DFT results

| Crystal | Space group | Case | measured | Theory | Remark | Result |
|---|---|---|---|---|---|---|
| rutile SnO2 | - | - | volume 11.92 Å³/atom (diffraction) | PBEsol | - | average volume per atom 12.2 Å^3/atom |
| HfZrTiN3 | P-3m1 | - | - | LDA | - | density of states within about 0.4 eV of the Fermi energy 0.347 states/eV per atom |
| La4P3Se | I4/mmm | - | - | vdW-DF | - | density of states within about 0.2 eV of the Fermi energy 0.274 states/eV per atom |
| MnTe | Cmc2_1 | biaxially strained by -1.2% in the (100) plane | unstrained MnTe (P63/mmc): volume 24.89 Å³/atom (diffraction) | SevenNet-0+D3(BJ) (machine-learned potential) | - | average volume per atom 30.7 Å^3/atom |
| 1T-Sc2CCl2 | P-3m1 | - | - | r²SCAN+D3(BJ) | - | average volume per atom 18.0 Å^3/atom |
| K6S2Se | I4/mmm | - | - | PBEsol | - | E_form -1.08 eV/atom |
| MnFe3 | Pm-3m | - | - | GW (G0W0@PBEsol) | doubtful | density of states within about 0.4 eV of the Fermi energy 1.731 states/eV per atom |
| Ga4AlP3As2 | R3m | - | - | r2SCAN | without LO-TO splitting | top zone-centre optical mode 448 cm⁻¹ |
| InAlTe3 | Cmc2_1 | - | - | DD-r²SCANH+SOC | - | calculated energy band gap 1.17 eV |
| Hg4SeTe3 | Pm | - | - | PBEsol | - | average volume per atom 33.1 Å^3/atom |
| LaCuAuGe2 | F222 | - | - | r²SCAN+D3(BJ)+SOC | - | density of states within about 0.4 eV of the Fermi energy 0.261 states/eV per atom |
| hexagonal LiO | P6_3/mmc | -1.5% strain applied along the [11-20] axis | - | PBEsol | doubtful | average κ_L at 300 K 6.506 W/(m K); lattice thermal conductivity κ_L along c at 300 K 5.210 W/(m K); Tr(κ_L)/3 at 300 K with zero isotopic mass variance 6.569 W/(m K) |
| Nb2PtAl3 | Cmmm | +2% biaxial strain in the (001) plane, other dimensions held | - | PET-OMAD-S (machine-learned potential) | - | lowest zone-center optical phonon frequency (negative if imaginary) 81.77 cm⁻¹ |
| Cd6SSeTe4 | P3m1 | - | - | r²SCAN+D3(BJ)-ATM | - | calculated energy band gap 0.72 eV |
| BiAlSb2S6 | R3m | - | - | rVV10 | - | lowest zone-center optical phonon frequency (negative if imaginary) 13.36 cm⁻¹ |
| AuCu4Sn | F-43m | - | - | r2SCAN | - | density of states within about 0.2 eV of the Fermi energy 0.343 states/eV per atom |